Computed values

Q: What does r2SCAN+D3(BJ)-ATM give for hafnium titanate (I41md)?
A: The mean atomic volume is 11.4 Å³ per atom.

Q: What does DFT (r2SCAN) give for CdPb5Se6 (C2/m)?
A: The a-axis length is 7.485 angstrom, the unit-cell parameter b is 12.90 angstrom, the unit-cell parameter c is 7.491 angstrom, the mass density is 7.904 g/cm^3, the mean NN distance is 2.955 angstrom and the angle β between the conventional lattice vectors a and c is 109.6 °.

Q: What does DFT (r2SCAN) give for HgCd5S2Te4 (P3m1) (remark: without LO-TO splitting)?
A: The top zone-centre optical mode is 275 cm-1.

Task: estimate the DFT (r2SCAN) result for Ti2Cr (Cmcm) (+1.2% uniaxial strain along [010]).
Answer: mean atomic volume 15.1 Å³ per atom

Q: What does PET-OMAD-S (machine-learned potential) give for PbSi7 (Cmm2)?
A: The VRH shear modulus G is 30.56 GPa, the polycrystalline Young's modulus (Hill) is 79.95 GPa, the ν_VRH is 0.308, the longitudinal sound velocity vl (polycrystalline) is 5.532 km s⁻¹, the vt (polycrystal) is 2.912 km s⁻¹ and the θD from the mean sound velocity is 339.6 K.

Q: What does DFT-PBEsol give for Sc3HfZn4 (P4/mmm)?
A: The electron-phonon resistivity at 300 K is 43.5 μΩ·cm.

Task: estimate the DFT-PBEsol result for NaCdPSe4 (I-4) (constrained to the NaCdPS4 lattice).
Answer: lowest ω_opt(Γ) (< 0 if imaginary) 15.35 cm-1, ⟨ε∞⟩ 5.999, long-wavelength index of refraction (isotropic average) 2.449 and birefringence Δn (ne − no) -0.149

Q: What does PBEsol+DMFT give for CoPt8 (I4/mmm) (under biaxial strain of -0.75% in the (001) plane)?
A: The largest screened d-shell local moment in the paramagnetic phase is 1.786 μB and the largest instantaneous d-electron local moment is 1.998 μB.

Task: estimate the hybrid DFT (HSE06) result for manganese fluorotitanate (Fm-3m) (ε = +2% along [111], all other strain components zero).
Answer: total magnetic moment per atom 0.62 μB per atom

Q: What does hybrid DFT (HSE06) give for BaSrAu2P2 (P-3m1) (constrained to the BaSrAg2P2 lattice)?
A: The calculated electronic band gap is 0.00 eV.

In experiments on unstrained AgAlSe2 (I-42d), the band gap is 2.7 eV (powder, diffuse reflectance).
Q: What does RS-DDH give for silver aluminum diselenide (P-4m2) (under biaxial strain of +1.5% in the (001) plane)?
A: The calculated electronic band gap is 1.69 eV.

Task: estimate the hybrid DFT (HSE06) result for Ca2AgPt3 (R-3m).
Answer: calculated electronic band gap 0.00 eV